Calculated properties

With MACE-MPA-0 (machine-learned potential), we obtain for orthorhombic PdSe$_2$F (C222$_1$, #20) (+1% uniaxial strain along [100]) (remark: without LO-TO splitting) a highest zone-center phonon frequency of 291 cm-1.
Calculations on trigonal Zn$_4$Mg$_2$Se$_5$Te (P3m1, #156) with r2SCAN (remark: without LO-TO splitting) yield a highest zone-center phonon frequency of 321 cm-1.
Calculations on LiTiRhGe (F-43m) with PBEsol yield a Poisson's ratio (Hill average) of 0.286, a longitudinal speed of sound in a polycrystal of 6.036 km/s, a transverse speed of sound in a polycrystal of 3.302 km/s and an elastic Debye temperature of 462.0 K.
With r2SCAN, we obtain for BaSrLu2Se6 (Cm) (remark: doubtful) a mean electron effective mass of 1.79 m_e.
With PBEsol, we obtain for monoclinic Zr-Nb-Mo compound Zr$_2$NbMo$_5$ (C2/m, #12) a lowest optical phonon at the zone centre (negative if imaginary) of 135.9 cm⁻¹, an electron-phonon coupling constant λ of 0.546 and an electrons' mean free path at 300 K of 7.063 nm.
Calculations on hexagonal Y-Ru-Ga compound YRuGa (P$\bar{6}$m2, #187) with PBEsol yield a lowest optical phonon at the zone centre (negative if imaginary) of 113.8 cm⁻¹.
With PBEsol, we obtain for Li2ZnGeSe4 (I-42m) a calculated band gap of 1.21 eV. Experiment gives Li2ZnGeSe4 (Pc) a band gap of 2.5 eV (powder, diffuse reflectance).
Calculations on MgZn2Se3 (Cmc21) with SevenNet-l3i5 (machine-learned potential) (remark: without LO-TO splitting) yield a highest zone-center phonon frequency of 264 cm-1.
Calculations on tetragonal Cs$_2$SeCl$_4$Br$_2$ (I4/mmm, #139) (+3% biaxial strain in the (001) plane) with PBEsol yield a volume of 32.2 Å³/atom.
Calculations on trigonal scandium indium gallium nitride (ScInGa$_2$N$_4$) (P3m1, #156) with PET-OMat-S (machine-learned potential) yield a mean lattice thermal conductivity at 300 K of 42.28 W/(m K), a lattice thermal conductivity across the c axis at 300 K of 51.82 W/(m K), a lattice thermal conductivity along the c axis at 300 K of 23.20 W/(m K) and a mean lattice thermal conductivity at 300 K with a single isotope of each element of 43.70 W/(m K).
Calculations on monoclinic scandium gallium copper oxide (Sc$_2$GaCu$_3$O$_6$) (C2/m, #12) with PBEsol0 yield a calculated band gap of 4.18 eV.
With PBEsol, we obtain for tetragonal potassium actinium lead selenide (KAcPb$_2$Se$_4$) (I4/mmm, #139) a volume of 30.1 Å³/atom.
With HSE06, we obtain for Ti2PdPtGe2 (P-4m2) a calculated band gap of 1.13 eV.
Calculations on orthorhombic calcium magnesium sulfide (CaMg$_2$S$_3$) (Immm, #71) with PBEsol yield a calculated band gap of 2.91 eV.
Calculations on ZrIrCuIn (F-43m) with PBEsol yield an elastic constant C44 of 73.27 GPa, a Drude plasma energy (mean over directions) of 4.168 eV, a resistivity times mean free path, ρλ (mean over directions) of 11.82 10⁻¹⁶ Ω m², a Poisson's ratio (Hill average) of 0.388, a longitudinal speed of sound in a polycrystal of 4.417 km/s and a transverse speed of sound in a polycrystal of 1.893 km/s.
With HSE06, we obtain for trigonal sodium calcium lanthanum bromide (NaCaLaBr$_6$) (P3, #143) (remark: without LO-TO splitting) a highest zone-center phonon frequency of 146 cm-1.